Simulation summary

Q: What does DFT-PBE give for kalsilite (KAlSiO$_4$) [P6$_3$]?
A: The formation energy is -2.8 eV/atom.
Experiment gives KAlSiO4 (P63) a formation enthalpy of -2114.5 kJ/mol (kalsilite, 298 K).

Q: What does DFT-PBEsol give for SrMg$_2$Pb [P4/mmm]?
A: The density is 4.824 g/cm³, the mean nearest-neighbour distance is 3.276 Å, the cell length a is 3.944 Å, the cell parameter along the c axis is 7.600 Å and the average distance from the Pb site to its 8 nearest neighbors is 3.207 Å.

Q: What does PET-OMat-S (machine-learned potential) give for 2H-AlP?
A: The lowest zone-centre optic mode frequency (negative when imaginary) is 102.9 cm⁻¹.

Q: What does DFT (LDA) give for CdSn$_2$CuO$_4$ [Imm2] (remark: doubtful: it includes the strain energy of another functional's geometry)?
A: The formation energy is -1.1 eV/atom.

Q: What does DFT-PBE give for CaMn2O4 [C2/c]?
A: The max. atomic spin moment m$_s$ is 3.362 Bohr magnetons.
Measurements on CaMn2O4 (orthorhombic, Pbcm) find an ordered moment of 3.6 μB (for Mn, 4.2 K).

Q: What does DFT (LDA) give for Na$_2$SnCSiO$_7$ [P2$_1$/m]?
A: The calculated VBM–CBM gap is 3.1 eV.

Q: What does rSCAN give for Sn$_2$GeSi [R3m]?
A: The formation energy is 0.2 eV/atom.

Task: estimate the DFT-PBE result for Cu$_2$GePBi [P4mm].
Answer: DOS within ~0.2 eV of E$_F$ 0.338 states/eV per atom

Task: estimate the DFT-r2SCAN result for Ag5InSn2 [Pmm2] (+2.4% biaxial strain in the (010) plane).
Answer: calculated VBM–CBM gap 0.0 eV

Task: estimate the optB88-vdW result for Mo$_2$TiSe$_6$ [P$\bar{3}$m1].
Answer: formation energy -0.7 eV/atom

Task: estimate the vdW-DF-cx result for Co$_2$NiAl [Fm$\bar{3}$m] (6 GPa).
Answer: DOS within ~0.2 eV of E$_F$ 0.925 states/eV per atom, Fermi velocity averaged over the Fermi surface 2.027 10⁵ m/s, spin polarization ratio near the Fermi energy -56.77 % and max. atomic spin moment m$_s$ 0.892 Bohr magnetons

Task: estimate the MACE-MPA-0 (machine-learned potential) result for NaLiMn$_2$S$_4$ [Pm] (under biaxial strain of -3% in the (001) plane).
Answer: energy relative to the unstrained structure 8.573 meV per atom and average in-plane stress (tensile positive) -2.067 GPa

Task: estimate the DFT-PBE result for TaFeB3 [Cmcm].
Answer: max. atomic spin moment m$_s$ 0.610 Bohr magnetons

Task: estimate the DFT-PBE result for Sn$_3$P$_4$ [P6$_3$/m].
Answer: formation energy 0.2 eV/atom

Task: estimate the rigid-ion Morse (force field) result for Sr$_3$Ti$_2$ZrO$_9$ [P4/mmm].
Answer: stiffness matrix element C44 99.68 GPa

Task: estimate the rSCAN result for RuCoNi [P3m1] (under biaxial strain of +3% in the (0001) plane).
Answer: DOS within ~0.2 eV of E$_F$ 1.255 states/eV per atom, Fermi velocity averaged over the Fermi surface 2.956 10⁵ m/s, spin polarization ratio near the Fermi energy -29.13 % and max. atomic spin moment m$_s$ 2.070 Bohr magnetons

Q: What does revPBE give for MnB4 [Pnnm] (no spin)?
A: The DOS within ~0.4 eV of E$_F$ is 0.340 states/eV per atom.

Task: estimate the DFT-PBE result for 6H-ZnS (starting from the P63mc structure).
Answer: energy difference ΔE with respect to the R3m phase -0.33 meV per atom

Q: What does SevenNet-0 (machine-learned potential) give for Cs2AuCuO2 [C2/m]?
A: The cell volume per atom is 29 Å^3/atom.

Q: What does DFT-PBEsol give for InPO$_4$ [I4$_1$/amd] (remark: without LO-TO splitting)?
A: The highest-frequency Γ mode without LO–TO splitting is 1026 cm⁻¹.

Q: What does DFT-PBE give for double perovskite Ba$_2$YBiO$_6$ [Fm$\bar{3}$m]?
A: The cell volume per atom is 16 Å^3/atom.
In the lab, it shows a volume of 15.73 Å³/atom (diffraction).

Q: What does DFT-PBE give for Ti$_2$NbN$_3$ [I4/mmm]?
A: The DOS within ~0.2 eV of E$_F$ is 0.452 states/eV per atom.

Task: estimate the DFT-PBEsol result for L12 Ni$_3$Fe.
Answer: K$_0$ 223 GPa

Q: What does PET-MAD-S 1.6 (machine-learned potential) give for Cs4PCl [P-6m2]?
A: The formation energy is -0.9 eV/atom.